Computed values

HSE06 gives monoclinic Au2SrBa4S7O (Cm) (+1.5% biaxial strain parallel to (100)) a calculated smallest direct gap of 1.123 eV.
PBEsol+SOC predicts that tetragonal LiAlSe2 (lithium aluminum diselenide) (P-4m2) has a calculated smallest direct gap of 2.095 eV. In experiments on LiAlSe2 (Pna21), the band gap is 3.6 eV (powder, optical band gap).